Simulation summary

Task: estimate the PBEsol result for CrWN2 (P-3m1) (-1% [0001] uniaxial strain) (remark: doubtful).
Answer: volume per atom 8.9 Å^3/atom

Q: What does revPBE give for W3Mo (Pm-3n)?
A: The density of states within about 0.2 eV of the Fermi energy is 0.341 states/eV per atom.

Task: estimate the PBEsol result for HfGe2SiO8 (C2/m).
Answer: formation energy per atom -2.44 eV per atom

Q: What does rSCAN give for a sheet of VNbS4?
A: The ionisation energy is 6.23 eV.

Q: What does PBEsol give for BaSrHf2O6 (P4/mmm) (+2% [001] uniaxial strain)?
A: The conduction-band effective mass is 0.47 m₀.

Q: What does vdW-DF2 give for TiAg (P4/nmm)?
A: The calculated energy gap is 0.00 eV.

Q: What does rigid-ion Morse (force field) give for GeSiO4 (Cmmm) (-2% [100] uniaxial strain)?
A: The energy relative to the unstrained structure is 4.066 meV/atom and the uniaxial stress (tension positive) is -7.518 GPa.

Q: What does HSE06 give for γ-CuI (F-43m) (initially cubic ZB)?
A: The calculated energy gap is 2.70 eV.
Experimentally, it has a band gap of 2.95 eV (sphalerite, 298 K, direct).

Task: estimate the PBE result for orthorhombic perovskite BaTiO3 (pressurized to 6 GPa).
Answer: volume per atom 12.8 Å^3/atom
When BaTiO3 (Amm2) at ambient pressure is measured, the volume is 12.87 Å³/atom (diffraction).

Q: What does PBEsol give for trigonal BaSi2 (P-3m1) (at 4 GPa)?
A: The a-axis length is 3.989 Å, the lattice constant c is 5.038 Å, the density is 4.629 g/cm3, the mean nearest-neighbor separation is 2.649 Å, the minimum first-shell distance around Ba is 3.226 Å and the longest Ba–neighbour distance in the first coordination sphere is 3.226 Å.
As measured, BaSi2 (P-3m1) at ambient pressure has a = 4.065, c = 5.347 Å (polycrystal, powder XRD). As measured, BaSi2 (high-pressure form, EuGe2 type, P-3m1) has a density of 4.26 g/cm³.

Q: What does PBE give for CdNaO2 (P4/mmm)?
A: The stiffness matrix element C13 is 43.06 GPa, the stiffness matrix element C33 is 182.7 GPa and the stiffness matrix element C44 is 34.92 GPa.

Task: estimate the PW91 result for Ag2S (Cmcm) (-1.6% (001) biaxial strain) (remark: doubtful: it relaxed to a cell whose proportions differ from the given one's by over 8%).
Answer: volume per atom 22.2 Å^3/atom
In the lab, unstrained Ag2S (P21/c) shows a volume of 18.93 Å³/atom (diffraction).